Crystal; Symmetry; Case; Functional; Volume [Å3/atom]; lab value
rock-salt CaS; Fm-3m; -; PET-OMAD-S+D3(BJ) (machine-learned potential); 21.4; volume 23.03 Å³/atom (diffraction)
zinc-blende ZnSe; F-43m; +2% uniaxial strain along [111]; Stillinger-Weber (force field); 23.0; unstrained ZnSe (F-43m): volume 22.76 Å³/atom (diffraction)
zinc-blende BP; -; at 5 GPa; PET-OMAD-S (machine-learned potential); 11.2; BP (F-43m) at ambient pressure: volume 11.77 Å³/atom (diffraction)
diamond (C); -; -; non-SCC DFTB (tight binding); 5.7; volume 5.67 Å³/atom (293 K, diffraction)
LaB6; Pm-3m; -; PBE; 10.2; volume 10.26 Å³/atom (diffraction)
hcp Hf; No. 194; -; PET-OMat-S (machine-learned potential); 22.4; volume 22.38 Å³/atom (diffraction)
wurtzite CdTe; P63mc; -; PET-OMAD-S (machine-learned potential); 34.3; CdTe (F-43m): volume 34.01 Å³/atom (diffraction)
zinc-blende AlAs; No. 216; -; PET-MAD-S 1.6+D3(BJ) (machine-learned potential); 22.6; volume 22.67 Å³/atom (diffraction)
matlockite-type BaClF; No. 129; at 3 GPa; PET-OMAD-S (machine-learned potential); 21.4; BaClF (P4/nmm) at ambient pressure: volume 23.25 Å³/atom (diffraction)
rock-salt InTe; -; at 6 GPa; PET-OMat-S (machine-learned potential); 27.9; InTe (Fm-3m) at ambient pressure: volume 29.22 Å³/atom (diffraction)
zinc-blende AlP; -; -; GFN1-xTB (tight binding); 21.5; -
ordered CdS0.5Te0.5; No. 115; -; rev-vdW-DF2; 30.1; -